Simulation summary

HSE06 hybrid DFT predicts that CsRbLiI3 (Cmcm, orthorhombic) has a computed VBM–CBM gap of 4.71 eV. r²SCAN+rVV10 predicts that BaAgP (P6_3/mmc, hexagonal) has a volume per atom of 25.7 A^3/atom. Measurements on BaAgP (P63/mmc) find a volume of 25.76 Å³/atom (diffraction). GGA-PBEsol gives La2CeAs3 (P-3m1, trigonal) a f → unoccupied band transition energy within Hubbard-I of 2.1 eV. r2SCAN meta-GGA predicts that LaPtAs2 (Pnma, orthorhombic) has a computed VBM–CBM gap of 0.00 eV.